When a (0001) slab of Hf3Ti2N6 (hafnium titanium nitride) in R-3m is calculated with PBEsol, the surface energy σ is 0.7 J m⁻².

We ran r2SCAN on Nd2Se3 (neodymium selenide) in Pnma and found that its bulk modulus is 67 GPa.

We ran r2SCAN+rVV10 on a (110) slab of La2BeB7 (lanthanum beryllium boride) in Pnma and found that its surface energy σ is 2.3 J m⁻².

When Bi7As9O24 in P1 is calculated with r2SCAN, the V/N is 16 Å³ per atom.

When V7S13 (vanadium sulfide) in P-1 is calculated with r2SCAN+rVV10, the V/N is 18 Å³ per atom.

When Rb4CaY2HfO8 in Cmce is calculated with r2SCAN+rVV10, the calculated bandgap energy is 4.1 eV.

We ran r2SCAN+rVV10 on PbCd2S3 (lead cadmium sulfide) in P-3m1 and found that its rigidity modulus is 33 GPa and its modulus of elasticity is 86 GPa.

When FeSi-type PtGa is calculated with r2SCAN, the V/N is 15 Å³ per atom.

We ran r2SCAN+rVV10 on In4GaAs5 (indium gallium arsenide) in Imm2 and found that its rigidity modulus is 31 GPa and its modulus of elasticity is 81 GPa.

We ran r2SCAN on VGeSi in P4/nmm and found that its E_f is -0.2 eV/atom.

When Ge2WN4 in P6_3/mmc is calculated with r2SCAN, the V/N is 12 Å³ per atom.

When BaCu2Se2 (barium copper selenide) in I4/mmm is calculated with HSE06, the calculated minimum direct band gap is 1.22 eV and the calculated band gap including spin-orbit coupling is 1.16 eV. When BaCu2Se2 (Pnma) is measured, the band gap is 1.63 eV (diffuse reflectance).